Q: What does HSE06 hybrid DFT give for Cs3RbAu2P2 (Pm) (-3% biaxial strain in the (001) plane)?
A: The computed electronic band gap is 1.22 eV.

Q: What does HSE06 hybrid DFT give for Hf2WO6 (C2, #5)?
A: The computed electronic band gap is 1.91 eV.

Q: What does DD-r2SCANH give for AlSc2F9 (P-3m1, #164)?
A: The computed electronic band gap is 13.47 eV.

Q: What does vdW-DF3-opt1 give for CoZrMg (Cmcm, #63) (at 3 gigapascals)?
A: The computed electronic band gap is 0.00 eV.

Task: estimate the B1WC result for AlGa3N4 (I-42m, #121) ([001] axis strained by -4.5%, remaining dimensions unchanged).
Answer: computed electronic band gap 3.78 eV
As measured, AlGa3N4 (alloy, P63mc) has a band gap of 3.95 eV (film, 106 nm, 300 K, spectroscopic ellipsometry).

Q: What does HSE06 hybrid DFT give for Ba2RuInO6 (Fm-3m) (remark: not the ground state)?
A: The computed electronic band gap is 2.41 eV.

Task: estimate the r2SCAN+D3(BJ) result for Al4NAs3 (Pmm2, #25) (same cell size and shape as Ga4NAs3).
Answer: computed electronic band gap 0.00 eV

Task: estimate the HSE06 hybrid DFT result for GaInBa10 (I4/mmm, #139).
Answer: computed electronic band gap 0.00 eV

Q: What does PBEsol+D3(BJ)-ATM give for AgAuCl6 (R-3, #148) (-0.5% (0001) biaxial strain)?
A: The computed electronic band gap is 0.23 eV.

Task: estimate the DFT-LDA result for cobalt monogermanide (Pnma, #62) (same cell size and shape as CoSi).
Answer: computed electronic band gap 0.00 eV
Experiment gives unstrained CoGe (P213) a band gap of 0 eV (metallic, no gap).

Task: estimate the r2SCAN+D3(BJ)-ATM result for magnesium metasilicate post-perovskite (Cmcm, #63) (+1.12% [010]/[100] shear strain).
Answer: computed electronic band gap 6.12 eV
Experiment gives unstrained MgSiO3 (enstatite, Pbca) a band gap of 8.8 eV (300 K, normal-incidence specular reflectance).

Task: estimate the TASK result for InKGe (P-6m2, #187) (remark: doubtful: so small a gap may close between the k-points).
Answer: computed electronic band gap 0.05 eV

Task: estimate the HSE12 result for Ge4Si3C (P3m1, #156).
Answer: computed electronic band gap 0.00 eV

Q: What does HSE06 hybrid DFT give for Li2K2SSe (P4mm, #99)?
A: The computed electronic band gap is 3.94 eV.

Q: What does HSE06 hybrid DFT give for Ag2PbGeCl6 (R3)?
A: The computed electronic band gap is 4.22 eV.

Task: estimate the RS-DDH result for Cd3MgTe4 (Amm2, #38).
Answer: computed electronic band gap 1.94 eV

Task: estimate the GFN1-xTB (tight binding) result for GeSiC2 (P-4m2, #115) (+1.2% (001) biaxial strain).
Answer: computed electronic band gap 2.29 eV

Q: What does r2SCAN meta-GGA give for GaAlNAs (Cc)?
A: The computed electronic band gap is 1.62 eV.

Q: What does HISS give for B2 NiMn (Pm-3m) (+1.5% uniaxial strain along [111])?
A: The computed electronic band gap is 0.00 eV.
Experiment gives unstrained NiMn (L1_0, P4/mmm) a band gap of 0 eV (a metal, no gap).

Task: estimate the PBE0 result for Cs3RbS2 (P-4m2) (at 0.5 GPa).
Answer: computed electronic band gap 3.54 eV

Q: What does r2SCAN+rVV10 give for Zn2PtSrSi (I4mm, #107)?
A: The computed electronic band gap is 0.00 eV.

Q: What does DFT (PBEsol) give for Ta2ZrSiC2 (P63mc, #186) (same cell size and shape as ZrTa2AlC2)?
A: The computed electronic band gap is 0.00 eV.

Q: What does HSE06 hybrid DFT give for SnSi7 (P-4m2, #115) (same cell size and shape as GeSi7)?
A: The computed electronic band gap is 0.69 eV.

Task: estimate the HSE06 hybrid DFT result for Rb3FrI4 (Cmmm, #65).
Answer: computed electronic band gap 4.69 eV

Task: estimate the optB86b-vdW result for Y5Mg (P-6m2).
Answer: computed electronic band gap 0.00 eV

Q: What does GW (G0W0 from HSE06) give for YAsO4 (I41/a) (on the lattice of ScAsO4)?
A: The computed electronic band gap is 8.30 eV.

Task: estimate the r2SCAN+D3(BJ)-ATM result for HfZrZnIn (I4/mmm) (at 10 GPa).
Answer: computed electronic band gap 0.00 eV

Q: What does HSE06 hybrid DFT give for Si7C (Pmm2, #25) (-0.8% strain applied along the [100] axis)?
A: The computed electronic band gap is 0.00 eV.

Q: What does HISS give for In2ScYN4 (P4mm, #99) (+2% (001) biaxial strain, out-of-plane dimension fixed)?
A: The computed electronic band gap is 2.11 eV.

Task: estimate the DFT-LDA result for Ba2Ir2Zn (R-3m).
Answer: computed electronic band gap 0.00 eV

Task: estimate the GFN1-xTB (tight binding) result for Mo3S5Te (Cm, #8) (remark: doubtful: it relaxed to a cell whose proportions differ from the given one's by over 8%).
Answer: computed electronic band gap 0.99 eV

Q: What does HSE06 hybrid DFT give for CaLi2Se2 (P-3m1, #164)?
A: The computed electronic band gap is 3.94 eV.